DFT results

Compound & Symmetry & Functional & Volume [Å³/atom] & lab value \\
\hline
Co$_{2}$InZr$_{2}$ & No. 127 & PET-OMat-S (machine-learned potential) & 17.1 & - \\
Li2TaNbS6 & R3 & PET-OMat-S (machine-learned potential) & 19.7 & - \\
CN$_{3}$Ta$_{2}$W$_{2}$ & No. 42 & DFT-PBE & 10.7 & - \\
O$_{4}$SnTi & No. 14 & DFT-PBE & 10.8 & - \\
SnAu2Ag4In5 & Cm & DFT-PBEsol & 20.6 & - \\
INbSe$_{8}$Ta & No. 97 & DFT-PBEsol & 25.8 & - \\
VFeSb & F-43m & DFT-PBEsol & 15.6 & - \\
Pt3PdBi3Sb5 & P1 & MACE-MPA-0 (machine-learned potential) & 24.7 & - \\
ferroelectric LiNbO$_{3}$ & No. 161 & DFT-PBE & 10.9 & volume 10.63 Å³/atom (293 K, diffraction) \\
ordered Al$_{0.5}$In$_{0.5}$B$_{3}$N$_{2}$P$_{2}$ & No. 6 & r²SCAN+D3(BJ) & 13.3 & - \\
BiSbTe$_{3}$ & No. 8 & r²SCAN+D3(BJ) & 33.9 & - \\
AlBaO$_{6}$PbTa & No. 216 & DFT (r2SCAN) & 12.4 & - \\
ordered TlBr$_{0.5}$Cl$_{0.5}$ & No. 123 & MACE-MPA-0 (machine-learned potential) & 37.0 & - \\
ordered Sn$_{0.5}$Ge$_{0.5}$BiSbTe$_{4}$ & No. 12 & PET-MAD-S 1.6 (machine-learned potential) & 31.6 & - \\
Ti2CuAl3 & Cm & EAM (force field) & 16.3 & - \\
BNbSi$_{2}$ & No. 160 & DFT-PBEsol & 13.6 & - \\